Computed values

monoclinic ZnCr3O13P3 (space group P21/m) / HSE / theoretical smallest direct band-gap energy Eg,dir 3.56 eV
triclinic C14H14B2N2NiO8S4 (space group P-1) / r2SCAN+rVV10 / cell volume per atom 10.6 A^3/atom; vs experiment: volume 11.35 Å³/atom (298 K, diffraction)